Calculations on a neutral interstitial carbon atom in tetragonal Ta3S2 (I4/mmm) (25-atom host supercell, chemical potentials taken from the elemental phases) with DFT (LDA) (remark: doubtful: it includes the strain energy of another functional's geometry) yield an energy of formation of 1.61 eV.
Calculations on a selenium-on-sulfur substitution in orthorhombic BH3S (Pmc21) (substitution level 1/12) with CAM-B3LYP yield a calculated largest eigenvalue gap in the neighborhood of the Fermi level of 9.111 eV and a calculated gap between the highest occupied and lowest unoccupied levels of 9.111 eV.
Calculations on orthorhombic ZrCoSi3 (Cmmm) with SevenNet-0 (machine-learned potential) yield a volume of 15.0 Å3/atom.
Calculations on an arsenic-on-antimony substitution (5-fold site) in orthorhombic La2Pd4AgSb3 (C222) (substitution level 1/9) with r2SCAN+SOC yield an electronic DOS in a window of about ±0.4 eV centered on the Fermi energy of 0.394 states/eV per atom.
Calculations on a hafnium-on-niobium substitution (site 1 of 2) in trigonal ZrNb2WN4 (P3m1) (substitution level 1/8) with DFT-PBEsol yield a substitution energy of -1.05 eV.
With DFT-r2SCAN, we obtain for the (100) surface of Sc5SiSe4 (I4/m) (8.6 Å film) a workfunction of 3.06 eV.
Calculations on Fe substituting for Ti in MgLu2TiO6 (P21/c) (1 in 4) with DFT-r2SCAN (remark: doubtful) yield a net magnetic moment of the simulation cell (spin only) of 4 μ_B and a largest single-site spin moment (m_max) of 3.249 μ_B.
With r2SCAN+rVV10, we obtain for the neutral magnesium vacancy (next to 12 Mg, 1 Ni and 1 Sr) in monoclinic SrMg11Ni (C2/m) (supercell size: 52 atoms) an electronic DOS in a window of about ±0.4 eV centered on the Fermi energy of 0.515 states/eV per atom.
Calculations on a 2D slab of trigonal Mn2GeI6 (P-31m) (N = 2 layers) with HSEsol (remark: not the ground state) yield an E_vac − E_VBM of 6.32 eV.
With DFT-PBEsol, we obtain for a (0001) slab of AuCu2Sn4 (roughly 9 angstroms thick, using the ordered phase's crystallographic axes, outermost tin atoms replaced by bismuth) a mean nearest-neighbor separation of 2.702 Å, a distance between the outermost atomic planes of 7.523 Å and a first-neighbor distance from a substitutional site to the film's host atoms of 2.755 Å.
With DFT-r2SCAN, we obtain for tetragonal CoAgAl(110) (I4mm) (8.2 Å thick layer) a mean nearest-neighbor separation of 2.450 Å, a film thickness (nucleus to nucleus) of 6.270 Å and a minimum atomic pair distance r_min of 2.288 Å.
With MGGAC, we obtain for the (100) surface of RbKS (Pnma) (12.2 Å film) an E_vac − E_VBM of 2.71 eV.
Calculations on the (100) surface of Li2ZrO3 (Cmmm) (6.3 Å film) with DFT-HSE06 yield a calculated minimum vertical band gap of 3.361 eV. Experiment gives bulk Li2ZrO3 (C2/c) a smallest direct gap of 5.5 eV (powder, UV-vis diffuse reflectance).
Calculations on rhombohedral In2PbMnCl6 (R-3) with PBEsol+SOC yield a largest single-site spin moment (m_max) of 4.381 μ_B and a highest atom-resolved orbital moment mL in absolute value of 0.007 μ_B.
With DFT-HSE06, we obtain for a nitrogen-on-phosphorus substitution in langasite-type Pb3Mn3P2TeO14 (substitution level 1/4) (remark: not the ground state) a calculated largest eigenvalue gap in the neighborhood of the Fermi level of 3.780 eV, a calculated gap between the highest occupied and lowest unoccupied levels of 3.780 eV, a net magnetic moment of the simulation cell (spin only) of 30 μ_B and a largest single-site spin moment (m_max) of 4.286 μ_B.
Calculations on orthorhombic Pd2In(010) (Pnma) (6.3 Å thick layer) with DFT-r2SCAN yield a workfunction of 4.51 eV.
Calculations on monoclinic VAu5 (P2/m) with DFT-r2SCAN yield a longitudinal sound velocity vl (polycrystalline) of 3.372 km s⁻¹, a transverse acoustic velocity vT in polycrystalline form of 1.404 km s⁻¹ and an elastic Debye temperature θD of 183.0 K.
Calculations on a neutral In vacancy (site 1 of 3) in Sc2In3N5 (R3m) (30-atom cell) with AM05 yield a net magnetic moment of the simulation cell (spin only) of 2.999 μ_B and a largest single-site spin moment (m_max) of 0.580 μ_B.
With DFT-HSE06, we obtain for Cd substituting for Ag in KAgSe (P4/nmm) (1 in 8) a calculated largest eigenvalue gap in the neighborhood of the Fermi level of 1.234 eV and a calculated gap between the highest occupied and lowest unoccupied levels of 0.000 eV.
Calculations on a magnesium-on-cadmium substitution in monoclinic CdSnAsSb (Cc) (substitution level 1/8) with DFT-PBEsol yield a substitution energy of -0.58 eV.
With DFT-PBEsol, we obtain for tetragonal BaAl2Ge2(101) (I4/mmm) (4.0 Å thick layer) a workfunction of 4.24 eV.
Calculations on the neutral iron vacancy (next to 4 Al and 4 Fe) in cubic MnFe2Al (F-43m) (supercell size: 32 atoms) with DFT-r2SCAN (remark: doubtful: the cell may not be fully relaxed) yield a net magnetic moment of the simulation cell (spin only) of 18.21 μ_B and a largest single-site spin moment (m_max) of 3.429 μ_B.
With DFT-HSE06, we obtain for orthorhombic Be2Cu4Sn2PS7 (Imm2) (near pair) a calculated largest eigenvalue gap in the neighborhood of the Fermi level of 0.466 eV and a calculated gap between the highest occupied and lowest unoccupied levels of 0.000 eV.
With BLYP, we obtain for Bi4Ta2O11 (P-1) (remark: doubtful: it includes the strain energy of another functional's geometry) a formation energy of -2.02 eV atom⁻¹.